[MS-PBEl] barium orthovanadate (Ba₃V₂O₈) (space group R-3m), germanium substituting for vanadium, substituted fraction x = 1/8: net spin magnetization integrated over the cell = 1.001 Bohr magnetons, max. atomic spin moment m_s = 0.325 Bohr magnetons
[HSE06] ZrGe₂O₆ (space group C2/c), bismuth substituting for zirconium, substituted fraction x = 1/4: calculated widest DOS gap near the Fermi level E_F = 3.373 eV, calculated gap between the highest occupied and lowest unoccupied levels = 1.173 eV, net spin magnetization integrated over the cell = 1 Bohr magnetons, max. atomic spin moment m_s = 0.169 Bohr magnetons
[PET-OMat-S+D3(BJ) (machine-learned potential)] KAg₃Te₂ (space group C2/m): volume per atom = 26.5 Å3/atom; vs measured: volume = 27.66 Å³/atom (diffraction)
[PBE0] thortveitite-type Sc2Ge2O7 (space group C2/m), Te substituting for Ge, 1 in 6: calculated widest DOS gap near the Fermi level E_F = 5.406 eV, calculated gap between the highest occupied and lowest unoccupied levels = 5.406 eV